Calculated properties

tetragonal Mg1 Ru1 Y2 [P4/mmm] by WC => near-Fermi-level density of states (DOS, window half-width ≈ 0.2 eV) 0.704 states/eV per atom, mean Fermi speed 3.388 10⁵ m/s
FeCoNi2 [P4/mmm], +1% biaxial strain in the (001) plane by DFT-LDA => near-Fermi-level density of states (DOS, window half-width ≈ 0.2 eV) 0.878 states/eV per atom, mean Fermi speed 2.940 10⁵ m/s, DOS spin polarization near EF -44.83 %, largest on-site spin moment 2.540 μ_B, E_strain 2.264 meV/atom, average in-plane normal stress (+ tensile, − compressive) 3.311 GPa
tetragonal ordered Cs3Au2Br0.5Cl0.5 [I4/mmm] by rMS-RPBEl => direction-averaged hole mass mh (harmonic mean) 0.595 m0, formation energy referenced to the P4/mmm phases of Cs3Au2Br and Cs3Au2Cl 1.060 meV/atom
CsRbCdZn2O4 [Cm] by r2SCAN+D4 (remark: doubtful: it includes the strain energy of another functional's geometry) => formation energy per atom -1.45 eV per atom
orthorhombic O1 Ti6 [Cmmm] by revTPSS => average volume per atom 14.8 A^3/atom [observed: O1 Ti6 (P-31m): volume = 15.43 Å³/atom (diffraction)]
rhombohedral In1 O6 Sc3 [R-3] by r²SCAN => softest optical mode frequency at q = 0 (negative if unstable) 113.7 cm⁻¹, mean high-frequency relative permittivity 4.200, isotropically averaged refractive index n(λ → ∞) 2.050, signed birefringence (nε − nω) -0.004
rhombohedral Al7 As1 N2 P4 [R3m] by r²SCAN (remark: doubtful: two programs disagree under PBEsol) => c 63.65 angstrom
orthorhombic Pt1 Y2 Zn1 [Amm2] by GGA-PBEsol => formation energy per atom -0.80 eV per atom